Computed values

NaLiTa₂O₆ (space group Cmmm) was studied in r2SCAN, where its E_f equals -2.90 eV per atom.

In₂Bi (space group P6/mmm) was studied in LDA, where its average vF equals 9.206 10⁵ m/s.

B2 NiGa (-1% (110) biaxial strain) was studied in PBEsol, where its theoretical density equals 9.088 g/cm^3, its mean NN distance equals 2.463 Å, its smallest first-neighbour distance of nickel equals 2.463 Å, its longest Ni bond length in the first coordination shell equals 2.496 Å and its ε⊥ (normal to the (110) plane) equals 0.939 %.

Pb8Cd2S5Te5 (space group Cm) (-1% uniaxial strain along [100]) was studied in PBE, where its atomic volume equals 31.0 Å^3/atom.

Within MACE-MPA-0 (machine-learned potential), Ba₃Bi₂O₆ (space group I4/mmm) is found to have a B0 of 67 GPa.

4H-SiC (space group P6₃mc) (+1.5% biaxial strain parallel to (0001), zero out-of-plane strain) was studied in PBE, where its lowest zone-center optical phonon frequency (negative if imaginary) equals 190.7 cm^-1.

NbNiAl₂ (space group I-4m2) was studied in revTPSS, where its N(E) within ~0.2 eV of EF equals 0.851 states/eV per atom and its average vF equals 2.905 10⁵ m/s.

RbAlO₂ (space group Pna2₁) (-2% (001) biaxial strain) was studied in PBE, where its me* equals 0.39 mₑ.

ZrTi2 (space group P6/mmm) was studied in EAM (force field), where its atomic volume equals 19.5 Å^3/atom.

ordered Hf₀.₈Ti₀.₂B (space group Immm) (in the unit cell of Hf₄TiC₅) was studied in r2SCAN, where its N(E) within ~0.2 eV of EF equals 0.470 states/eV per atom.

Al₃AsSb₂ (space group P3m1) was studied in PET-OMAD-S (machine-learned potential), where its lowest zone-center optical phonon frequency (negative if imaginary) equals 44.47 cm^-1.

Within PBEsol, IrPt₂PdSi₄ (space group Pm) (under uniaxial strain of -1.5% in the [010] direction) is found to have a N(E) within ~0.2 eV of EF of 0.236 states/eV per atom, an E_strain of 1.541 meV per atom and a uniaxial stress (+ tensile, − compressive) of -2.140 GPa.

Within PET-OMAD-S (machine-learned potential), Cd4BeSe2Te3 (space group Imm2) (remark: without LO-TO splitting) is found to have a maximum zone-center phonon frequency (no LO-TO splitting) of 439 cm^-1.

ordered In₀.₅Ga₀.₅N (space group Pmc2₁) (under uniaxial strain of +0.75% in the [010] direction) was studied in PBEsol, where its E_strain equals 0.462 meV per atom and its uniaxial stress (+ tensile, − compressive) equals 1.555 GPa.

Experiment gives RuAl (Pm-3m) at ambient pressure a band gap of 0 eV (metallic, no gap). B2 RuAl (space group Pm-3m) (at 7.5 GPa) was studied in RPBE, where its calculated band gap equals 0.00 eV.

HfZr₂CN₂ (space group C2) (C2 site ordering, fraction of unlike pairs = 56%) was studied in PBE, where its E_f equals -1.54 eV per atom.